Calculated properties

[GW (G0W0@r2SCAN)] Mg3 Se5 Zn2 (space group R-3m, no. 166): calculated minimum vertical band gap = 2.160 eV
[LDA] 2H-zinc(II) sulfide, shear strain of +6.75% between the [1-100] and [0001] directions: calculated minimum vertical band gap = 2.078 eV [experimental value: unstrained ZnS (2H, P63mc): band gap 3.91 eV (2 K, gap at Gamma)]
[EAM (force field)] Ag1 W3 (space group Immm, no. 71) (remark: doubtful: it relaxed to a cell whose proportions differ from the given one's by over 8%): bulk modulus K = 274 GPa
[r2SCAN] CaLaCoGa (space group F-43m) (remark: not the ground state): lowest q = 0 optical phonon frequency ν_opt (minus sign if imaginary) = 79.79 1/cm
[PBEsol] beta-lithium metaaluminate: atomic volume = 10.1 Å³ per atom [experimental value: LiAlO2 (P41212): volume 10.43 Å³/atom (345 K, diffraction)]
[rVV10] Mg1 S3 Sn1 (space group R-3, no. 148): elastic constant C13 = 40.82 GPa, elastic constant C33 = 100.4 GPa, elastic constant C44 = 22.73 GPa, polycrystalline Poisson's ratio ν (Hill average) = 0.319
[PBEsol] MnP-type nickel germanide, (010) in-plane biaxial strain of +0.8%: atomic volume = 13.2 Å³ per atom [experimental value: unstrained NiGe (Pnma): volume 13.40 Å³/atom (diffraction)]
[r2SCAN+D3(BJ)] ZrWIr6 (space group P-6m2): formation energy = -0.59 eV per atom
[WC] Ag1 Cu1 Ga2 O4 (space group P-6m2, no. 187), (0001) in-plane biaxial strain of -3.6%: calculated minimum vertical band gap = 1.179 eV
[HSE06] Ag1 Cu3 Rh1 (space group P2/m, no. 10): mean density of states in a window of roughly ±0.4 eV centred on EF = 0.416 states/eV per atom, enthalpy of mixing ΔH_mix from the R-3m end members Rh2Cu3 and Ag2Cu3 = 93.75 meV/atom
[SCAN+rVV10] Ti5 V1 (space group P-62m, no. 189): mean density of states in a window of roughly ±0.2 eV centred on EF = 1.400 states/eV per atom
[HSE06] Al1 Mo2 Rh1 (space group P4/mmm, no. 123): mean density of states in a window of roughly ±0.2 eV centred on EF = 0.492 states/eV per atom, mean Fermi velocity ⟨vF⟩ = 4.004 10⁵ m/s
[SOGGA11] Au1 Ba4 Mg2 Pt1 Sn4 (space group Imm2, no. 44): atomic volume = 35.7 Å³ per atom
[r2SCAN] Al1 Ga4 N6 Y1 (space group P3m1, no. 156): orientationally averaged effective hole mass (harmonic average) = 0.680 m0
[HSE06] manganese metal (space group R-3m, no. 166), (0001) in-plane biaxial strain of +2% (remark: doubtful: the cell may not be fully relaxed): lowest q = 0 optical phonon frequency ν_opt (minus sign if imaginary) = -59.37 1/cm
[r2SCAN] Cs1 Ge1 I6 Sb1 (space group P312, no. 149) (remark: without LO-TO splitting): highest-frequency Γ mode without LO–TO splitting = 161 1/cm
[optB88-vdW] Se3 Sr4 Te1 (space group R-3m, no. 166): orientationally averaged effective hole mass (harmonic average) = 0.456 m0
[LDA] Al2 Ba1 Ir1 Rh1 (space group I-4m2, no. 119): formation energy = -0.63 eV per atom
[MACE-MPA-0 (machine-learned potential)] In1 Sc1 Se2 (space group P63/mmc, no. 194): bulk modulus K = 34 GPa
[EV93] Pr1 Rh1 Si1 (space group P4/nmm, no. 129): net spin moment = 0.86 μB/atom
[PET-OMat-S (machine-learned potential)] Ni1 Pt3 W1 (space group Cm, no. 8): S-wave velocity of the polycrystalline material = 2.274 km s⁻¹, Debye temperature derived from elastic moduli = 310.3 K
[HSE06] niobium arsenide (space group P4/nmm, no. 129): calculated energy gap = 0.00 eV [experimental value: NbAs (I41md): band gap 0 eV (a metal, no gap)]
[LDA] TiCo3Al2 (space group P4/mmm): calculated energy gap = 0.00 eV
[r2SCAN] NaLiSe (space group P42/mmc): orientationally averaged effective hole mass (harmonic average) = 0.787 m0
[PET-MAD-S 1.6 (machine-learned potential)] Al1 B4 N5 (space group R3m, no. 160): formation energy = -1.17 eV per atom
[PBEsol] As4 Ga5 Sb1 (space group Imm2, no. 44), at the lattice parameters of Al5As4Sb: lowest q = 0 optical phonon frequency ν_opt (minus sign if imaginary) = 52.73 1/cm
[LDA+SOC] Al6PAs4Sb (space group P3m1) (remark: doubtful: the gap is so narrow that the bands may be inverted): CBM effective mass = 0.18 m0
[PBEsol] Ir2PdGe3 (space group P4/mmm): formation energy = -0.10 eV per atom
[HSEsol] CaSnS2 (space group P4/mmm): atomic volume = 23.2 Å³ per atom
[rev-vdW-DF2] tetraarsenic triselenide (space group R-3m, no. 166), under 1.5 GPa (remark: without LO-TO splitting): highest-frequency Γ mode without LO–TO splitting = 261 1/cm
[SCAN0] Ce1 Na1 S2 (space group R-3m, no. 166): net spin moment = 0.25 μB/atom
[r2SCAN] Ge1 K3 Se3 (space group C2/m, no. 12), (010) in-plane biaxial strain of -3.6%: atomic volume = 30.3 Å³ per atom